Simulation summary

With DFT-PBE, we obtain for ZrCo2Si5 (space group Cmmm) a largest atomic moment of 0.50 μB, a magnetisation of 0.05 T, a size of the spin polarisation at Fermi level of 26 % and a lead of parallel spins over the best other order of 0.0 meV per magnetic atom.

With r2SCAN+U, we obtain for tetragonal CuFe2O4 (space group I41/amd) a largest atomic moment of 3.97 μB and a size of the spin polarisation at Fermi level of 100 %.

Calculations on YbYSc2O6 (space group P21/m) with DFT (r2SCAN) yield a largest atomic moment of 0.94 μB, a magnetisation of 0.10 T and a lead of parallel spins over the best other order of 0.0 meV per magnetic atom.

Calculations on Y2TiVO6 (space group P21/c) with DFT-PBE yield a largest atomic moment of 1.79 μB, a magnetisation of 0.00 T and a lead of parallel spins over the best other order of -13 meV per magnetic atom.

With DFT (r2SCAN), we obtain for LuMn$_2$Ge$_2$ (space group I4/mmm, No. 139) a largest atomic moment of 3.43 μB, a magnetisation of 0.00 T and a size of the spin polarisation at Fermi level of 0.0 %. In experiments on LuMn2Ge2 (I4/mmm), the ordered moment is 2.32 μB (polycrystal, for Mn, 2 K, neutron powder diffraction).

Calculations on Co5Au (space group P4/nmm) with DFT (r2SCAN) (remark: the magnetic order is undecided) yield a largest atomic moment of 2.11 μB, a magnetisation of 1.55 T, a size of the spin polarisation at Fermi level of 68 % and a lead of parallel spins over the best other order of 2 meV per magnetic atom.

Calculations on Gd$_3$Ga$_5$O$_{12}$ (space group Ia-3d, No. 230) with DFT (r2SCAN) (remark: the magnetic order is undecided) yield a largest atomic moment of 6.88 μB, a magnetisation of 0.00 T and a lead of parallel spins over the best other order of 0.0 meV per magnetic atom.

Calculations on Pa2VO6 (space group C2/m) with DFT (r2SCAN) yield a largest atomic moment of 2.15 μB, a magnetisation of 0.00 T, a size of the spin polarisation at Fermi level of 0.0 % and a lead of parallel spins over the best other order of -4 meV per magnetic atom.